Computed values

Crystal & Space group & System & measured & Method & Calculated band gap [eV] \\
\hline
ScZrGa4 & Imm2 & (010) surface, 13.1 Å film & - & DFT-HSE06 & 0.00 \\
tetragonal AgAlSe$_{2}$ (1 0 1) & P4$_{2}$/m, tetragonal & 4.3 Å thick film & bulk AgAlSe2 (I-42d): band gap = 2.7 eV (powder, diffuse reflectance) & HSEsol & 3.10 \\
MgBeSe2 & P3m1 & (11-20) surface, 9.7 Å film & - & PBEsol+D3(BJ) & 2.86 \\
orthorhombic Cd$_{2}$HgS$_{3}$ & Cmc2$_{1}$, orthorhombic & - & - & DFT-HSE06 & 1.58 \\
monoclinic Cr$_{3}$MnO$_{8}$ & Cm, monoclinic & - & - & DFT-PBEsol & 0.00 \\
V5Ge & Cmmm & (100) surface, 6.2 Å film & - & DFT-HSE06 & 0.00 \\
PdZn3 & I4/mmm & (100) surface, 5.7 Å film & - & optB88-vdW & 0.00 \\
VRhSb & F-43m & (110) surface, 8.5 Å film & - & DFT-PBEsol & 0.00 \\
Sc$_{3}$Ru$_{2}$NiSn$_{3}$ & - & slab model of the (10-10) surface, thickness ≈ 13 Å, indices referred to the ordered cell, Ti substituted for the outermost Sc & - & HISS+SOC & 0.00 \\
orthorhombic La$_{3}$Rh$_{2}$In$_{2}$Ga & Amm2, orthorhombic & - & - & HSEsol & 0.00 \\
orthorhombic IrIn$_{3}$ (1 0 0) & Pnma, orthorhombic & 3.7 Å thick film & bulk IrIn3 (P42/mnm): band gap = 0 eV (metallic, no gap) & HSEsol & 0.00 \\
PbSn2ZnSe4 & P2/m & - & - & DFT-HSE06 & 0.00 \\
LaPdGeP & P4/nmm & (100) surface, 8.3 Å film & - & HSE12s & 0.00 \\
orthorhombic CrPdAs (0 0 1) & Pnma, orthorhombic & 15.1 Å thick film & - & vdW-DF & 0.00 \\
Ta6WMo & I4/mmm & (100) surface, 6.9 Å film & - & DFT-r2SCAN & 0.00 \\
monoclinic YMoN$_{3}$ (1 1 0) & P2$_{1}$/m, monoclinic & 8.9 Å thick film & - & DFT-PBEsol & 1.37 \\
Ti3Zn2O & P4132 & (001) surface, 10.1 Å film & - & DFT-r2SCAN & 0.00 \\
Bi3SbGa2Te9 & Cm & sheet, 1 layer & - & optB88-vdW & 0.36 \\
tetragonal AgCuIn$_{2}$Te$_{4}$ (1 0 0) & I-42m, tetragonal & 9.5 Å thick film & - & DFT-HSE06 & 0.97 \\
monoclinic RbGeF$_{2}$Cl & P2$_{1}$/m, monoclinic & - & - & DFT-r2SCAN & 4.10 \\
orthorhombic Hf$_{2}$TaNbGe$_{2}$ (1 0 0) & Immm, orthorhombic & 3.8 Å thick film & - & DFT-r2SCAN & 0.00 \\
tetragonal Zr$_{8}$Cu (1 0 0) & I4/mmm, tetragonal & 14.2 Å thick film & - & DFT-r2SCAN & 0.00 \\
TiPd2 & I4/mmm & (001) surface, 12.9 Å film & - & HISS & 0.00 \\
BaRuZnP & P4/nmm & (100) surface, 7.9 Å film & - & DFT-r2SCAN & 0.00 \\